Simulation summary

Within r²SCAN+DMFT at 600 K with a fixed double counting, paramagnetic, LaCoPO (space group P4/nmm) (double counting: fixed, kelvin: 600) is found to have a paramagnet's gap by DMFT of 0.0 eV. Experiment gives LaCoPO (P4/nmm) a band gap of 0 eV (metallic, no gap).
Al5 Cu5 Sr2 (space group Amm2, no. 38) was studied in r2SCAN meta-GGA, where its root-mean-square Fermi velocity equals 4.76 10⁵ m/s, its plasma frequency along a equals 3.16 eV, its plasma frequency along b equals 3.21 eV and its plasma frequency along c equals 3.47 eV.
alpha-MnTe2O5 was studied in r²SCAN+U, where its calculated band gap equals 2.30 eV.
In5 Ir2 Sr1 (space group Immm, no. 71) was studied in r2SCAN meta-GGA, where its calculated band gap equals 0.00 eV.
Within PET-MAD, Zr2Zn2In (space group Cmmm) (temperature: 1200) is found to have a difference between the largest and the smallest expansion along the cell's axes, from 300 K to 1200 K, in dynamics under a universal potential of 7.5 10⁻⁶/K.
the I4 Mg1 Pb1(100) surface (space group P2/m, no. 10) was studied in r²SCAN+rVV10, where its semilocal electron affinity equals 3.14 eV and its semilocal ionisation energy equals 6.03 eV.
the V2CAs MAX phase(0001) surface was studied in r2SCAN meta-GGA, where its surface energy equals 1.52 J/m².
beta-Ga2Se3 (space group Cc) was studied in DD-r²SCANH with spin-orbit coupling, where its calculated band gap equals 2.39 eV. As measured, Ga2Se3 (Cc) has a band gap of 1.98 eV (β, 300 K, indirect, optical absorption).
Within r²SCAN+rVV10, As2 Cs2 Ni1 (space group Cmcm, no. 63) is found to have a volume of 31.2 Å³ per atom.
Within r2SCAN meta-GGA, the (001) surface of HfNb4C4 (space group I4/m) is found to have a work function of 3.65 eV.
Within DD-RSH-CAM, In1 Li1 Se2 (space group Pna2_1, no. 33) is found to have a calculated band gap by DD-RSH-CAM of 3.30 eV. Experimentally, In1 Li1 Se2 (Pna21) has a band gap of 2.86 eV (orthorhombic, direct).
N6 Sr5 Ti2 (space group P-1, no. 2) was studied in r2SCAN meta-GGA, where its net moment equals 0.00 μB per atom.
Within r2SCAN meta-GGA, the (10-13) surface of TiVB4 (space group P6/mmm) is found to have a work function of 4.27 eV.
A neutral O vacancy in La4SiO2 (space group Cmcm) was studied in r2SCAN meta-GGA, where its change of the net moment by a vacancy equals -1.31 μB.
Fe2Ga5 (space group P4/mbm) was studied in r2SCAN meta-GGA, where its density equals 7.53 g/cm³, its energy above competing phases equals 63 meV/atom, its cohesive energy equals 3.40 eV/atom and its states at Fermi level equals 0.30 per eV per atom.
Within r2SCAN meta-GGA, N1 O1 Zr6 (space group R-3, no. 148) is found to have an energy of formation of -1.28 eV per atom.
Within r²SCAN+D4, the Ge3 Se2 Te1(10-13) surface (space group P3m1, no. 156) is found to have a surface energy of 0.33 J/m².
Ag2 Br6 Mo1 (space group P-31c, no. 163) was studied in r²SCAN+rVV10, where its largest atomic moment equals 1.76 μB, its magnetisation equals 0.10 T and its lead of parallel spins over the best other order equals 28 meV per magnetic atom.
Within the study of doping limits (r²SCAN, against HSE06's band edges), Ba1 N8 Sr1 V4 (space group P-31m, no. 162) is found to have a n-type doping limit below the conduction-band bottom of -0.55 eV, a p-type doping limit above the valence-band top of 0.79 eV and a higher doping limit of 0.79 eV.
Within r2SCAN meta-GGA, the As1 Bi3 Te6(10-17) surface (space group R3m, no. 160) is found to have a surface energy of 0.25 J/m².
The (20-1) surface of Sc2CoGe2 (space group C2/m) was studied in r2SCAN meta-GGA, where its surface energy equals 1.12 J/m².
Within r2SCAN meta-GGA, SrCdGeS4 (space group Ama2) is found to have a volume of 24.8 Å³ per atom.
Within DD-RSH-CAM with spin-orbit coupling, Ba1 Ga1 La1 O4 (space group P2_12_12_1, no. 19) is found to have a calculated excess of the least direct gap over the band gap by DD-RSH-CAM of 0.02 eV.
Tl2Hg3Se4 (space group C2/c) was studied in r²SCAN+rVV10, where its net moment equals 0.00 μB per atom.
Hf3 N4 Sc1 (space group Pm-3m, no. 221) (temperature: 1600) was studied in PET-MAD, by classical dynamics at 300 K, where its linear thermal expansion at 300 K in dynamics under a universal potential equals 8.5 10⁻⁶/K.
AgHg2AlSe4 (space group I-42m) was studied in r2SCAN meta-GGA, where its calculated least direct gap equals 0.42 eV.
Ba2 Ca1 P2 (space group P2_1/c, no. 14) was studied in DD-r²SCANH with spin-orbit coupling, where its excess of the least direct gap over the band gap by DD-r2SCANH equals 0.00 eV.
Within HSE06 hybrid DFT, Fe1 O6 Sb1 V1 (space group P4_2nm, no. 102) is found to have a volume of 10.5 Å³ per atom.
Ru2 Sc1 Zr1 (space group Fm-3m, no. 225) was studied in r2SCAN meta-GGA, where its shear modulus equals 83 GPa and its Young's modulus equals 215 GPa.
Within HSE06 hybrid DFT, Zn2GeSe4 (space group I-42m) is found to have a calculated least direct gap of 2.55 eV.
Within r²SCANh, O48 Sr24 V1 W7 (space group P-1, no. 2) (remark: the magnetic order is undecided) is found to have a largest atomic moment of 0.21 μB and a magnetisation of 0.01 T.
Ba2 Cu1 Li1 (space group P6_3/mmc, no. 194) was studied in r²SCAN+rVV10, where its density equals 3.69 g/cm³, its energy above competing phases equals 71 meV/atom, its cohesive energy equals 2.48 eV/atom and its states at Fermi level equals 0.48 per eV per atom.